Calculated properties

DFT-r2SCAN run on Mn6BGe2 (space group P31m), neutral Ge vacancy, 27-atom cell, from the pure elements finished: defect formation enthalpy ΔHf = 2.33 eV
TM run on Fe3Ge (space group Fm-3m) finished: electronic density of states near the Fermi level (within about 0.4 eV) = 0.832 states/eV per atom, degree of spin polarisation around EF = -7.13 %, highest spin magnetic moment among all atomic sites = 2.507 Bohr magnetons; vs lab value: Fe3Ge (Pm-3m): ordered moment = 2.2 μB (for Fe, by magnetisation measurements)
r2SCAN+D3(BJ)-ATM run on Cs3 F1 H2 (space group Immm, No. 71), (001) surface plane, film 6.5 angstroms in thickness finished: ionization potential = 3.03 eV
DFT (LDA) run on C1 Sc2 (space group P-3m1, No. 164), (10-10) surface plane, film 14.2 angstroms in thickness (remark: doubtful: it includes the strain energy of another functional's geometry) finished: surface energy per unit area = 1.85 J m⁻²
DFT-PBEsol run on Cu2 Mg1 Sc1 (space group P6_3/mmc, No. 194), (10-10) surface plane, film 7.6 angstroms in thickness finished: electronic density of states near the Fermi level (within about 0.2 eV) = 0.715 states/eV per atom
vdW-DF run on tetragonal AgInS2, In-site Ta, 1/8 substitution (remark: doubtful: the moment doesn't fit the electron count, so bands are partly filled on this k-mesh) finished: net spin magnetization integrated over the cell = 1.777 Bohr magnetons, highest spin magnetic moment among all atomic sites = 1.025 Bohr magnetons
mBEEF run on Au6 Ba1 Ca1 Mg4 (space group I4/mmm, No. 139) finished: heat of formation = -0.69 eV atom⁻¹
DFT-HSE06 run on Hf1 Pt6 Sc1 (space group P4/mmm, No. 123), neutral Pt vacancy (next to 4 Hf and 8 Pt), simulation box of 32 atoms (remark: doubtful) finished: electronic density of states near the Fermi level (within about 0.4 eV) = 0.342 states/eV per atom